Calculated properties

formula  space group  system  functional  remark  ω_max(Γ) [cm-1]  experimental value
Co1 La1 Y1  Immm  8 GPa  DFT (PBEsol)  without LO-TO splitting  212  -
Al2 Ca1 O4  P21/m  uniaxial strain ε = -1.2% along [100]  DFT (PBEsol)  without LO-TO splitting  729  -
Cu3 Ga2 Zn1  P4/mmm  -  DFT (PBEsol)  without LO-TO splitting  196  -
Au1 Cd1 Cs1 Te2  Cmme  -  MACE-MPA-0 (machine-learned potential)  without LO-TO splitting  190  -
CuAl2-type CuIn2  -  -  PET-OMat-S (machine-learned potential)  without LO-TO splitting  160  -
Ag1 Ti4  I4/mmm  -  hybrid DFT (HSE06)  without LO-TO splitting  272  -
hexagonal VB2  -  -  DFT (r2SCAN)  without LO-TO splitting  935  -
Ba1 Br1 K1 Se1  P4/mmm  -  PET-OMAD-S (machine-learned potential)  without LO-TO splitting  121  -
ordered Cd0.4Zn0.6O  Cm  uniaxial strain ε = +1.2% along [100]  PET-MAD-S 1.6 (machine-learned potential)  without LO-TO splitting  545  -
GaB2  P6/mmm  -  PET-OMat-S (machine-learned potential)  without LO-TO splitting  795  -
C1 Si5  P3m1  -  DFT (r2SCAN)  without LO-TO splitting  736  -
Ba1 Ga2 Si2  P-3m1  -  DFT (PBEsol)  without LO-TO splitting  311  -
Sr2CaO3  P-3m1  +0.5% biaxial strain in the (0001) plane  PET-OMat-S (machine-learned potential)  without LO-TO splitting  445  -
cubic CaGeO3 perovskite  Pm-3m  -  rigid-ion Morse (force field)  without LO-TO splitting  797  -
Cu1 Ge1 Ti2  P4/mmm  -1% isotropic strain within the (001) plane  DFT (PBEsol)  without LO-TO splitting  332  -
Al2 N1 P1  Pmc21  12 GPa  DFT (r2SCAN)  without LO-TO splitting  751  -
HgZn3S4  Cm  at 1 GPa  DFT (r2SCAN)  without LO-TO splitting  338  -
AlBAs2  P-4m2  +1.5% biaxial strain in the (001) plane  DFT (r2SCAN)  without LO-TO splitting  616  -
Ca1 O4 Sc2  Fd-3m  -  r2SCAN+D3(BJ)  without LO-TO splitting  644  -
Cd3 S1 Se3 Sn1  R3m  0.5 GPa  SevenNet-l3i5 (machine-learned potential)  without LO-TO splitting  205  -
ordered PbGe0.75Sn0.25  R3m  -  PET-OMat-S (machine-learned potential)  without LO-TO splitting  220  -
F6 Li1 Sr1 Zn1  P312  +1.5% (0001) biaxial strain, out-of-plane dimension fixed  DFT (r2SCAN)  without LO-TO splitting  454  -
chalcopyrite MgSiAs2  I-42d  -  PET-OMAD-S (machine-learned potential)  without LO-TO splitting  385  -
Sc6NiRu2Ir3  C2/m  -  DFT (r2SCAN)  without LO-TO splitting  295  -
Ag8 Cu1 Ni1  Cmmm  +1.5% isotropic strain within the (001) plane  DFT (PBEsol)  without LO-TO splitting  207  -
NiAs-type BaO  P63/mmc  -2.4% uniaxial strain along [1-100]  DFT (PBEsol)  without LO-TO splitting  431  unstrained BaO (Fm-3m): highest zone-centre phonon = 146 cm⁻¹ (infrared TO mode)
Hg1 Te6 Zn5  C222  -  PET-MAD-S 1.6 (machine-learned potential)  without LO-TO splitting  188  -
In2 Se1  C2/m  -  PET-OMat-S (machine-learned potential)  without LO-TO splitting  116  -
Bi1 Li3 Te4  Cmmm  -  DFT (r2SCAN)  without LO-TO splitting  257  -
MnCo2AgN  P4/mmm  -  DFT (PBEsol)  without LO-TO splitting  550  -
ordered Si0.5Ge0.125Sn0.375  R3m  -  DFT (PBEsol)  without LO-TO splitting  439  -
Ag1 As1 Cl6 Fr2  Fm-3m  -2.4% isotropic strain within the (001) plane  DFT (PBEsol)  without LO-TO splitting  276  -